Calculations on Sc2Ni2In (P4/mbm) with PBE yield an average volume per atom of 17 Å^3/atom.
With SevenNet-l3i5 (machine-learned potential), we obtain for TiSiC2 (P6_3mc) an average volume per atom of 12 Å^3/atom.
With MACE-MPA-0 (machine-learned potential), we obtain for ScNbO4 (scandium orthoniobate) (P-4m2) (at 4 GPa) an average volume per atom of 11 Å^3/atom.
With PBEsol, we obtain for ordered Ge0.75Si0.25 (R3m) an average volume per atom of 23 Å^3/atom.
Calculations on Cr2Te3 (R-3) with MACE-MPA-0 (machine-learned potential) yield an average volume per atom of 26 Å^3/atom. Experimentally, Cr2Te3 (P-31c) has a volume of 24.27 Å³/atom (diffraction).
With LDA, we obtain for ordered In0.5Al0.5N (P3m1) (+2% biaxial strain in the (10-10) plane) an average volume per atom of 13 Å^3/atom.
With PBE, we obtain for PdPtGeSi (Pm) (at 7.5 GPa) an average volume per atom of 15 Å^3/atom.
With PBEsol, we obtain for In2AlP3 (P3m1) an average volume per atom of 24 Å^3/atom.